DFT results

1. rhombohedral SnHg2NiLi4 (R3m): GGA-PBEsol bulk elastic modulus 66 GPa
2. tetragonal Mo4VSi10 (I4/mmm), +1.6% strain applied along the [001] axis: GGA-PBEsol V/N 13 A^3/atom
3. rhombohedral B2NP (R3m), (11-20) in-plane biaxial strain of +1.6%: GGA-PBE calculated energy band gap 0.0 eV
4. monoclinic ordered W0.125Mo0.875N (P2/m), (100) in-plane biaxial strain of -0.5%: SevenNet-0 (machine-learned potential) V/N 10 A^3/atom
5. zinc-blende gallium phosphide: PET-OMat-S (machine-learned potential) VRH shear modulus G 49.59 GPa, polycrystalline Young's modulus (Hill) 122.0 GPa, C11 121.9 GPa, C12 51.75 GPa, C44 62.53 GPa, Poisson's ratio (Hill) 0.230; vs experiment: shear modulus 56.5 GPa, Young's modulus 140 GPa, C11 141.2 GPa (zincblende, single crystal, 300 K, n-type, 1-8e16 cm-3), C12 62.5 GPa (cubic, single crystal), C44 70 GPa, Poisson's ratio 0.244 (isotropic average of measured elastic constants)
6. trigonal antimony triiodide: PBE+D3 V/N 42 A^3/atom; vs experiment: volume 42.20 Å³/atom (diffraction)
7. trigonal HgCd2F6 (P-3m1), (0001) in-plane biaxial strain of -3%: GGA-PBEsol V/N 13 A^3/atom
8. β-Ta (P42/mnm), -2% uniaxial strain along [001]: GGA-PBEsol cell length a 10.19 Å, c-axis lattice parameter 5.175 Å, density ρ 16.77 g/cm^3, average nearest-neighbor distance ⟨dNN⟩ 2.697 Å, distance from tantalum to the closest atom in its first coordination shell 2.583 Å, maximum distance from Ta to its first-shell neighbors 3.333 Å; vs experiment: unstrained Ta (tetragonal beta-uranium type, P42/mnm): a = 10.194, c = 5.313 Å (X-ray diffraction); unstrained Ta (β, P42/mnm): density 16.326 g/cm³
9. orthorhombic Hf2PbSrO6 (Pmm2): LAK (remark: doubtful) orientationally averaged effective hole mass (harmonic average) 1.755 mₑ
10. LuOs2Si2 (I4/mmm): revTPSS density of states N(E) averaged over approximately EF ± 0.2 eV 0.559 states/eV per atom
11. TaVCN (P-6): PET-OMat-S (machine-learned potential) lowest zone-center optical phonon frequency (negative if imaginary) 135.9 1/cm
12. cubic RuTi (Pm-3m), pressure: 3 GPa: LAK density of states N(E) averaged over approximately EF ± 0.2 eV 0.207 states/eV per atom, Fermi-surface average of vF 6.884 10⁵ m/s
13. monoclinic HfSi3O8 (C2/m): AM05 calculated energy band gap 3.3 eV
14. tetragonal NbTiN2 (P4/mmm), +1.6% strain along [001], no Poisson relaxation: SCAN energy difference ΔE with respect to the unstrained lattice 4.622 meV per atom, tension-positive uniaxial stress 8.961 GPa
15. trigonal Ga4Li4SSe7 (P3m1), fixed In4Ga4SSe7 cell: PBE+D3(BJ) (remark: doubtful: the gap is so narrow that the bands may be crossed or inverted) calculated Eg^dir 0.083 eV
16. FePtNi6 (Fm-3m), -4.5% uniaxial strain along [111]: DFT-LDA density of states N(E) averaged over approximately EF ± 0.2 eV 1.173 states/eV per atom, DOS spin polarization near EF -61.19 %, highest spin moment of any atom 2.869 Bohr magnetons
17. molybdenum ditelluride, atomically thin sheet, -3% in-plane biaxial strain: GGA-PBEsol density of states N(E) averaged over approximately EF ± 0.2 eV 0.302 states/eV per atom, energy difference ΔE with respect to the unstrained lattice 28.27 meV per atom, mean normal membrane stress (tension positive) -4.272 N/m
18. monoclinic MoHfSr2N4 (C2/m): GGA-PBEsol V/N 13 A^3/atom
19. tetragonal Cd2AsH (P4/mmm): PW91 density of states N(E) averaged over approximately EF ± 0.2 eV 0.245 states/eV per atom, Fermi-surface average of vF 7.660 10⁵ m/s, C11 71.01 GPa, C12 71.60 GPa, C13 42.47 GPa, C33 89.44 GPa
20. triclinic Fe2BaP2O8 (P-1), +0.8% strain applied along the [010] axis: GGA-PBE highest spin moment of any atom 3.585 Bohr magnetons; vs experiment: unstrained Fe2BaP2O8 (R-3): ordered moment 5 μB (for Fe, powder neutron diffraction)
21. orthorhombic KRbS3 (Cmc21), +3% strain applied along the [001] axis: GGA-PBEsol calculated energy band gap 1.3 eV
22. PbHfO3 (Pbam): r²SCAN (remark: doubtful) orientationally averaged effective hole mass (harmonic average) 0.733 mₑ
23. cubic aluminum nitride (F-43m), (111) in-plane biaxial strain of -1%: GW (G0W0@PBE) calculated Eg^dir 5.873 eV; vs experiment: AlN (F-43m): smallest direct gap 5.93 eV (film, spectroscopic ellipsometry)
24. TiCl3, sheet: r2SCAN+rVV10 ionization potential 5.7 eV